Calculated properties

compound & space group & expt. & theory & volume per atom [Å³ per atom] \\
\hline
Ho3Pt4Al7 & No. 12 & - & r2SCAN & 18 \\
Cs2VAs2 & No. 72 & - & r2SCAN+rVV10 & 35 \\
TlPb4Se5 & No. 87 & - & r2SCAN & 29 \\
SrGa12O19 (strontium hexagallate) & No. 186 & - & HSE06 & 10 \\
ZrNb2W & No. 225 & - & r2SCAN & 18 \\
B4C & Cm & - & r2SCAN & 7 \\
ordered Mg0.5Hg0.5Se0.5S0.5 & No. 156 & - & r2SCAN+rVV10 & 26 \\
Ag2TiO3 (silver titanate) & No. 15 & volume 13.18 Å³/atom (diffraction) & HSEsol & 13 \\
TiTaSi & No. 70 & - & r2SCAN & 16 \\
Zr2V3Ni & No. 194 & - & r2SCAN & 16 \\
Mn4H7 & No. 194 & - & r2SCAN+rVV10 & 8 \\
ordered Ta0.5Nb0.5ON & No. 4 & - & r2SCAN & 11 \\